DFT results

Formula & Symmetry & Theory & Result & experimental value \\
\hline
Pb$_{6}$SeS$_{5}$ & C2/m, no. 12 & r2SCAN+rVV10 shifted to the HSE06 gap & n$_{∞}$ 3.77; high-frequency dielectric constant 14.2; real part of the complex refractive index at 589 nm 4.63; birefringence Δn at long wavelengths 0.004; birefringence Δn at 589 nm 0.011; lowest photon energy with direct absorption coefficient α$_{dir}$ ≥ 1 μm⁻¹ 0.94 eV & - \\
palladium sulfate & P4$_{2}$/m, no. 84 & r2SCAN shifted to the HSE06 gap & n$_{∞}$ 1.89; high-frequency dielectric constant 3.57; real part of the complex refractive index at 589 nm 1.95; birefringence Δn at long wavelengths 0.189; birefringence Δn at 589 nm 0.229; Abbe number (ν$_{d}$) 19 & - \\
SbP$_{4}$O$_{12}$ & P2$_{1}$, no. 4 & r2SCAN shifted to the HSE06 gap & n$_{∞}$ 2.06; high-frequency dielectric constant 4.26; real part of the complex refractive index at 589 nm 1.42; birefringence Δn at long wavelengths 0.190; birefringence Δn at 589 nm 0.145; lowest photon energy with direct absorption coefficient α$_{dir}$ ≥ 1 μm⁻¹ 1.33 eV & - \\
Cs$_{2}$Pd$_{3}$S$_{4}$ & Fmmm, no. 69 & r2SCAN+rVV10 shifted to the HSE06 gap & n$_{∞}$ 2.50; high-frequency dielectric constant 6.26; real part of the complex refractive index at 589 nm 2.79; birefringence Δn at long wavelengths 0.038; birefringence Δn at 589 nm 0.090; lowest photon energy with direct absorption coefficient α$_{dir}$ ≥ 1 μm⁻¹ 2.49 eV & - \\
HoSbBr$_{6}$ & C2, no. 5 & r2SCAN+rVV10 shifted to the HSE06 gap & n$_{∞}$ 2.14; high-frequency dielectric constant 4.58; real part of the complex refractive index at 589 nm 2.26; birefringence Δn at long wavelengths 0.064; birefringence Δn at 589 nm 0.078; Abbe number (ν$_{d}$) 13 & - \\
Pd(BF4)F & C2/c & r2SCAN+rVV10 shifted to the HSE06 gap & n$_{∞}$ 1.61; high-frequency dielectric constant 2.60; real part of the complex refractive index at 589 nm 1.65; birefringence Δn at long wavelengths 0.322; birefringence Δn at 589 nm 0.396; Abbe number (ν$_{d}$) 16 & - \\
rock-salt manganese(II) oxide & - & r2SCAN+U shifted to the HSE06 gap & n$_{∞}$ 2.08; high-frequency dielectric constant 4.34; real part of the complex refractive index at 589 nm 2.14; Abbe number (ν$_{d}$) 26; lowest photon energy with direct absorption coefficient α$_{dir}$ ≥ 1 μm⁻¹ 3.70 eV; calculated absorption onset relative to the band gap 0.79 eV & refractive index 2.16 (at 589 nm, 298 K), electronic permittivity 4.95 (experimental column of Table I) \\
Ra$_{2}$BrCl$_{3}$ & P$\bar{4}$m2, no. 115 & r2SCAN+rVV10 shifted to the HSE06 gap & n$_{∞}$ 1.71; high-frequency dielectric constant 2.94; real part of the complex refractive index at 589 nm 1.74; birefringence Δn at long wavelengths 0.001; birefringence Δn at 589 nm 0.001; Abbe number (ν$_{d}$) 45 & - \\
RbVF$_{4}$·2H$_{2}$O & C2/c, no. 15 & r2SCAN+U shifted to the HSE06 gap & n$_{∞}$ 1.46; high-frequency dielectric constant 2.13; real part of the complex refractive index at 589 nm 1.47; birefringence Δn at long wavelengths 0.040; birefringence Δn at 589 nm 0.042; Abbe number (ν$_{d}$) 75 & - \\
C10H9ClN4S & P-1 & r2SCAN+rVV10 shifted to the HSE06 gap & n$_{∞}$ 1.88; high-frequency dielectric constant 3.52; real part of the complex refractive index at 589 nm 1.96; birefringence Δn at long wavelengths 0.567; birefringence Δn at 589 nm 0.695; Abbe number (ν$_{d}$) 11 & - \\
Ce$_{3}$(BO$_{3}$)$_{2}$Cl$_{3}$ & P6$_{3}$/m, no. 176 & r2SCAN+U shifted to the HSE06 gap & n$_{∞}$ 1.83; high-frequency dielectric constant 3.35; real part of the complex refractive index at 589 nm 1.85; birefringence Δn at long wavelengths 0.035; birefringence Δn at 589 nm 0.036; Abbe number (ν$_{d}$) 59 & - \\
Ca5MnBr12 & C2/m & r2SCAN+U+rVV10 shifted to the HSE06 gap & n$_{∞}$ 1.80; high-frequency dielectric constant 3.23; real part of the complex refractive index at 589 nm 1.83; birefringence Δn at long wavelengths 0.032; birefringence Δn at 589 nm 0.035; Abbe number (ν$_{d}$) 34 & - \\